Within PBEsol, Y$_2$Ca$_2$O$_4$IBr (P4mm) is found to have an electron effective mass of 0.46 m_e.
Within PET-OMat-S (machine-learned potential), Ag2Li2TiS4 (Cm) is found to have a formation energy of -0.92 eV/atom.
Ni4Mo3WO16 (C2) was studied in PBEsol, where its formation energy equals -1.65 eV/atom.
InSbSSe$_2$ (P3m1) was studied in rev-vdW-DF2, where its formation energy equals -0.43 eV/atom.
LaOH (F$\bar{4}$3m) was studied in vdW-DF3-opt1, where its volume equals 15.0 Å³/atom.
Ni$_4$Pt$_7$ (P$\bar{1}$) (+2% biaxial strain in the (010) plane, other dimensions held) was studied in PET-OMat-S (machine-learned potential), where its energy relative to the unstrained cell equals 15.87 meV/atom and its mean in-plane stress, positive in tension equals 8.606 GPa.
Cd₂K₂STeSe (No. 8) (-0.75% isotropic strain within the (001) plane) was studied in CHGNet 0.3.0 (machine-learned potential), where its energy relative to the unstrained cell equals 0.163 meV/atom and its mean in-plane stress, positive in tension equals -0.114 GPa.
Al$_5$Cu$_3$Pt$_2$ (P4/mmm) was studied in r2SCAN, where its density of states within about 0.2 eV of the Fermi level equals 0.250 states/eV per atom.
Within PBEsol, Y$_3$Mg$_2$ (P4/mmm) (at 4.5 GPa) is found to have a reflectance at 589 nm of 56.47 %, a refractive index at 589 nm of 2.927, an extinction coefficient at 589 nm of 3.387 and an extinction coefficient at 193 nm of 1.717.
TiMo2S8 (P-3m1) (at 2 GPa) was studied in B1WC, where its calculated band gap equals 0.68 eV.
Within r2SCAN+rVV10, TaWRhNi5 (Amm2) is found to have a formation energy of -0.22 eV/atom.
Within r2SCAN+D3(BJ), C$_{14}$H$_{14}$N$_4$O$_6$ (P$\bar{1}$) (-1.5% uniaxial strain along [100]) is found to have a lattice constant b of 7.443 Å, a lattice constant c of 12.37 Å, a density of 1.698 g/cm³, a mean distance to the nearest neighbour of 1.135 Å, a shortest distance from O to its first shell of neighbours of 1.239 Å and a longest distance from O to its first shell of neighbours of 1.270 Å. In the lab, C14H14N4O6 (P-1) shows a = 3.671, b = 7.603, c = 12.478 Å (single crystal, 100 K, single-crystal X-ray diffraction, on the paper's own axes).
ZnSrGe$_2$O$_6$ (R$\bar{3}$) was studied in PBEsol+D3, where its volume equals 13.2 Å³/atom.
CuUP$_2$ (I4/mmm) was studied in PBEsol, where its lattice constant a equals 3.723 Å, its lattice constant c equals 18.19 Å, its density equals 9.578 g/cm³ and its mean distance to the nearest neighbour equals 2.534 Å. In the lab, it shows a = 3.803 Å (tabulated in-plane U-U distance). In the lab, CuUP2 (tetragonal) shows a density of 9.01 g/cm³.
Fe$_4$RuV$_5$ (P4/mmm) was studied in SevenNet-l3i5 (machine-learned potential), where its formation energy equals -0.21 eV/atom.
Pb$_2$CoMn$_3$V$_2$ (R3m) was studied in r2SCAN+rVV10, where its formation energy equals 0.45 eV/atom.
InScSe$_3$ (P2/m) was studied in SevenNet-0+D3(BJ) (machine-learned potential), where its lowest optical phonon at the zone centre (negative if imaginary) equals -63.81 cm⁻¹.
Within r2SCAN, Fe2CoNiGe8 (Immm) (+1.6% biaxial strain in the (010) plane, other dimensions held) is found to have a magnetic moment of 0.13 μB/atom.
Within G0W0+BSE, Li$_5$HCl$_4$ (I4/mmm) is found to have a binding energy of the lowest direct exciton of 1.002 eV, an energy of the lowest bright exciton of 6.373 eV and a refractive index at 589 nm with excitons of 1.819.
Within PET-OMat-S (machine-learned potential), BiSc$_5$SiSe$_3$S$_2$ (Cm) is found to have a shear modulus (Hill average) of 26.42 GPa, a Young's modulus (Hill average) of 69.34 GPa, a Poisson's ratio (Hill average) of 0.312, a longitudinal speed of sound in a polycrystal of 4.462 km/s, a transverse speed of sound in a polycrystal of 2.332 km/s and an elastic Debye temperature of 278.3 K.
PbSnCu$_5$ (P4/mmm) was studied in PBEsol+D3, where its density of states within about 0.2 eV of the Fermi level equals 0.319 states/eV per atom.
CsCaSbCl6 (P312) (-0.5% biaxial strain in the (0001) plane) was studied in HSE06, where its strain normal to the (0001) plane equals 0.689 %.
CuV$_4$Te$_8$ (F$\bar{4}$3m) was studied in PET-OMat-S (machine-learned potential), where its shear modulus (Hill average) equals 27.25 GPa, its Young's modulus (Hill average) equals 67.75 GPa, its elastic constant C11 equals 82.28 GPa, its elastic constant C12 equals 24.87 GPa, its elastic constant C44 equals 26.31 GPa and its Poisson's ratio (Hill average) equals 0.243.
Cr$_2$Ge$_4$SeTe$_5$ (C2/m) was studied in PBEsol, where its density equals 6.550 g/cm³, its mean distance to the nearest neighbour equals 2.799 Å, its lattice constant a equals 13.45 Å, its lattice constant b equals 4.060 Å, its lattice constant c equals 11.44 Å and its β of the conventional cell equals 115.5 °.
Within MACE-MPA-0 (machine-learned potential), Li$_2$BeSiTe$_4$ (I$\bar{4}$2m) (remark: without LO-TO splitting) is found to have a highest zone-center phonon of 430 cm-1.
Within PBEsol, In2Se3S2 (Cm) is found to have a bulk modulus of 24 GPa.
zirconium monotelluride (ZrTe) (I4$_1$md) was studied in RPA@r2SCAN, where its formation energy equals -1.05 eV/atom.
Within MACE-MPA-0 (machine-learned potential), V2WFe2 (R-3m) is found to have a bulk modulus of 196 GPa.
Within rev-vdW-DF2, CaB2F8 (P-3m1) (-0.8% biaxial strain in the (0001) plane) is found to have an energy relative to the unstrained cell of 0.297 meV/atom and a mean in-plane stress, positive in tension of -0.590 GPa.
RhKSe$_2$ (R$\bar{3}$m) was studied in PBEsol, where its electron effective mass equals 0.28 m_e.
CuK$_4$RbAs$_2$ (R$\bar{3}$m) was studied in PBEsol, where its bulk modulus equals 19 GPa.
Within LDA, wurtzite germanium carbide (P6$_3$mc) (-2.25% biaxial strain in the (0001) plane) is found to have a calculated smallest direct gap of 3.737 eV.